- Mn4Al (P2_13, No. 198): r2SCAN meta-GGA largest atomic moment 3.62 μB, magnetisation 0.00 T, size of the spin polarisation at Fermi level 0.0 %, lead of parallel spins over the best other order -162 meV per magnetic atom
- Tl4(OCN)Cl3 (Cm, No. 8): r2SCAN meta-GGA formation energy -0.89 eV per atom
- rock-salt ZrN (Fm-3m): the RPA on formation and cohesion (on PBE's orbitals) formation energy by the RPA -1.83 eV per atom, cohesive energy by the RPA 7.18 eV per atom; vs observed: formation enthalpy = -87 kcal/mol (298 K), cohesive energy = 7.51 eV per atom (cubic, atomization energy from thermochemical data at 298 K)
- Ta4CPS (R-3m): r2SCAN+rVV10 density 12.13 g/cm³, energy above competing phases 104 meV/atom, cohesive energy 7.63 eV/atom, states at Fermi level 0.22 per eV per atom
- KNaBe2N2 (Aea2, No. 41): r2SCAN meta-GGA calculated band gap 1.02 eV
- Na3AgCoO4 (P1, No. 1): r2SCAN meta-GGA largest atomic moment 2.91 μB, magnetisation 0.00 T, lead of parallel spins over the best other order -7 meV per magnetic atom
- Cs2CuF4 (Cmce, No. 64): GGA-PBE largest atomic moment 0.69 μB, magnetisation 0.08 T, lead of parallel spins over the best other order 0.0 meV per magnetic atom
- stannic selenite (P2_1/c, No. 14): r2SCAN meta-GGA magnetic moment 0.00 μB per atom
- YbMgC3 (C2/m): r2SCAN meta-GGA magnetic moment 0.00 μB per atom
- cubic CsGeI3 (Pm-3m): r2SCAN+rVV10 formation energy -0.92 eV per atom
- RbMnFeS3 (C2/c): r2SCAN+rVV10 largest atomic moment 3.90 μB, lead of parallel spins over the best other order -389 meV per magnetic atom
- potassium hexafluoroniobate(V) (R-3, No. 148): GGA-PBE volume 24.4 Å³ per atom; vs observed: KNbF6 (P-4c2): volume = 16.85 Å³/atom (diffraction)
- Rb2TaOF5 (I4, No. 79): DD-r2SCANH with spin-orbit coupling calculated band gap 10.40 eV
- ThMgCo4 (P6_3mc, No. 186): r2SCAN meta-GGA magnetic moment 0.90 μB per atom
- H4SeO3Cl2 (P1, No. 1): r2SCAN+D4 density 2.03 g/cm³, energy above competing phases 33 meV/atom
- Na3Mn2O5 (F222, No. 22): the learned potential PET-OMATPES, at its own relaxed structure and not DFT's volume, as a learned potential alone relaxes it 11.82 Å³ per atom, formation energy, as a learned potential alone relaxes it -1.869 eV per atom, energy above rivals, as a learned potential alone relaxes it 173 meV per atom